Simulation summary

Compound  Space group  Case  Functional  Remark  Result  experiment
BaPbTi2O6  Imm2  -  GGA-PBE  doubtful: the cell and its end members may not have kept one structure  mixing enthalpy with respect to Amm2 BaTiO3 and Amm2 PbTiO3 0.482 meV/atom  -
BiSb3Se3Te3  Cm  ultrathin sheet, 2 layers thick  PBE+D3(BJ)  -  computed band gap E_g 0.38 eV  -
ZrTiN2  R-3m  -  LDA  -  unit-cell edge length a 3.085 Å; c 15.06 Å  -
Ti3Se4  P63/m  (0001) surface, 5.3 Å film  GGA-PBE  -  computed band gap E_g 0.18 eV  bulk Ti3Se4 (C2/m): band gap = 0 eV (metallic, no gap)
GdCo2Ni3  Cmmm  -  r²SCAN  not the ground state; doubtful: it includes the strain energy of another functional's geometry  mixing enthalpy with respect to P6/mmm GdCo5 and P6/mmm GdNi5 0.378 meV/atom  -
HfSn4S10  C2/m  -  PBE+D3(BJ)  -  mean interlayer distance 5.799 Å  -
WMoS2Te2  P-6m2  Cr on the W site, 1-in-4 replacement  rev-vdW-DF2  doubtful  total spin moment per cell 0.241 μB; largest single-site spin moment (m_max) 0.376 μB  -
Ag6AsPS8  Pm  -  MACE-MPA-0 (machine-learned potential)  -  compression modulus 46 GPa  -